crystal; symmetry; case; experiment; functional; volume per atom [Å^3/atom]
Ba3Ca; Cmmm; -; -; r2SCAN+SOC; 58.9
CdHg3STe3; Amm2; -0.8% biaxial strain in the (001) plane; -; GAM; 36.0
AgY2Sc; P4/mmm; -; -; PBEsol; 25.3
RbKLi2Se2; P4mm; +1.5% biaxial strain in the (110) plane; -; PBEsol; 25.5
Ta2TiCo9; P-3m1; -; -; PBEsol; 11.4
La2O2S; I4/mmm; -; La2O2S (P-3m1): volume 19.70 Å³/atom (diffraction); PET-OMAD-S (machine-learned potential); 18.8
LiCuS; P-6m2; -; -; revTPSS; 15.5
PdSn; P213; -; PdSn (Pnma): volume 18.74 Å³/atom (diffraction); PET-OMat-S (machine-learned potential); 19.3